## IrEuGe3 (space group #107)
optB86b-vdW results
remark: in its own antiferromagnetic order
net magnetic moment μ: 0.0 μB per atom
observed: saturation moment per atom 1.4 μB (single crystal, in a saturating field, high-field magnetization)

## scheelite WSrO4
HSE06 results
formation energy per atom: -2.7 eV atom⁻¹
observed: formation enthalpy -398.3 kcal/mol (298 K)

## B2 TlCl
r²SCAN+D4 results
lattice constant a: 3.830 angstrom
observed: a = 3.84 Å (CsCl type, 298 K)

## α-NbO2
RPBE results
formation energy per atom: -2.4 eV atom⁻¹
observed: formation enthalpy -188.9 kcal/mol (deformed rutile, 298.15 K, third-law analysis of data at 1177-1361 K, equilibrium with Cr)

## zinc-blende AlAs (space group F-43m)
r²SCAN+D4 results
low-frequency dielectric constant: 10
observed: static permittivity 10.1 (zincblende, 300 K)

## InF3 (space group R-3c)
PBE0 results
formation energy per atom: -2.7 eV atom⁻¹
observed: formation enthalpy -1189.9 kJ/mol, or -3.0831 eV/atom (298 K)

## CrC6O6 (space group #62)
r²SCANh results
cell volume per atom: 16 A^3/atom
observed: volume 15.90 Å³/atom (diffraction)

## Fe2Ta (space group #194)
optB86b-vdW results
lattice constant a: 4.722 angstrom
c: 7.792 angstrom
observed: a = 4.8, c = 7.84 Å (MgZn2 type (C14))

## chalcopyrite CdGeP2
r²SCAN-L results
formation energy per atom: -0.2 eV atom⁻¹
observed: formation enthalpy -97.2 kJ/mol

## D022 VAl3 (space group I4/mmm)
B3LYP results
lattice constant a: 3.753 angstrom
c: 8.321 angstrom
observed: a = 3.78, c = 8.321 Å (D022)

## SnBaS2 (space group #14)
optB86b-vdW results
formation energy per atom: -1.4 eV atom⁻¹

## CeMoO4Cl (space group Pc)
r²SCAN+rVV10 results
lattice constant a: 9.513 angstrom
b-axis lattice constant: 5.782 angstrom
c: 7.870 angstrom
crystallographic angle β: 90.04 °

## aragonite-type SrCO3
rev-vdW-DF2 results
cell volume per atom: 13 A^3/atom
observed: volume 12.76 Å³/atom (diffraction)

## Nb3Se5Cl7 (space group #11)
B3LYP results
remark: it relaxed far from the starting structure
cell volume per atom: 60 A^3/atom
observed: volume 24.81 Å³/atom (diffraction)

## 2-MnP4 (space group #2)
vdW-DF-cx results
net magnetic moment μ: 0.0 μB per atom

## cubic SnCsCl3 (space group #221)
PBE+D3 results
formation energy per atom: -1.6 eV atom⁻¹

## body-centered cubic V
PBE0 results
net magnetic moment μ: 0.7 μB per atom

## 1T-TiS2 (space group P-3m1)
PBEsol results
lattice constant a: 3.353 angstrom
c: 5.652 angstrom
observed: a = 3.407, c = 5.695 Å (CdI2 type, single crystal, X-ray diffraction)

## rock-salt EuTe (space group #225)
vdW-DF-cx results
lattice constant a: 6.415 angstrom
observed: a = 6.6 Å (NaCl type, 298 K)

## TiFe (space group Pm-3m)
HSEsol results
formation energy per atom: -0.1 eV atom⁻¹
observed: formation enthalpy -45 kJ/mol, or -0.233 eV per atom (at 298 K, by solution calorimetry)

## EuB6 (space group Pm-3m)
PET-OMat, Reuss's bound at 300 K, on a structure that the potential relaxed and DFT didn't results
bulk modulus K: 153 GPa
observed: bulk modulus 139 GPa (powder, 295 K, synchrotron X-ray diffraction to 30 GPa in neon)

## Heusler AlTaNi2
MS2 results
lattice constant a: 5.918 angstrom
observed: a = 5.949 Å (Cu2MnAl type)

## Hg3Cs2S4 (space group #72)
HSEsol results
formation energy per atom: -0.7 eV atom⁻¹

## LaV2Al20 (space group Fd-3m)
LAK results
formation energy per atom: -0.2 eV atom⁻¹

## cubic perovskite TaKO3
LAK results
lattice constant a: 4.006 angstrom
observed: a = 3.989 Å (cubic perovskite)

## H-phase AlTi2C
r²SCAN+D3 results
lattice constant a: 3.039 angstrom
c: 13.636 angstrom
observed: a = 3.06, c = 13.647 Å (powder XRD)

## Bi12SiO20 (space group #197), on the r2SCAN structure
LC-ωPBE results
calculated energy band gap: 8.4 eV
observed: band gap 3.2 eV (single crystal)

## wurtzite CuH
LDA results
second-order elastic constant C33: 187 GPa
second-order elastic constant C44: 39.1 GPa
second-order elastic constant C66: 34.2 GPa

## rock-salt CsF (space group #225)
vdW-DF2 results
shear modulus (isotropic average): 10.6 GPa
tensile modulus (isotropic): 27.9 GPa
ν (polycrystalline): 0.310
second-order elastic constant C11: 49.3 GPa
second-order elastic constant C12: 12.2 GPa
second-order elastic constant C13: 12.2 GPa
observed: shear modulus 9.61 GPa (NaCl structure, polycrystal, 298 K, Voigt-Reuss-Hill average of single-crystal constants, from single-crystal elastic constants), Young's modulus 25.41 GPa (NaCl structure, polycrystal, 298 K, Voigt-Reuss-Hill average of single-crystal constants, from single-crystal elastic constants), Poisson's ratio 0.318 (Voigt-Reuss-Hill average of Haussühl's measured elastic constants), C11 44.06 GPa (NaCl structure, single crystal, 298 K, adiabatic, ultrasonic), C12 13.8 GPa (NaCl structure, single crystal, 298 K, adiabatic, ultrasonic)

## orthorhombic FeHoO3
r²SCANh results
remark: 4f levels left out
calculated minimum direct band gap: 3.06 eV
observed: optical gap 2.07 eV (taking the gap as direct, at room temperature, from a Tauc plot of absorbance, on a polycrystal)

## orthorhombic alpha-CuSCN
HSE06 results
cell volume per atom: 17 A^3/atom
observed: volume 16.53 Å³/atom (diffraction)

## alpha-B6O
LDA results
bulk modulus K: 244 GPa
observed: bulk modulus 230 GPa (polycrystal)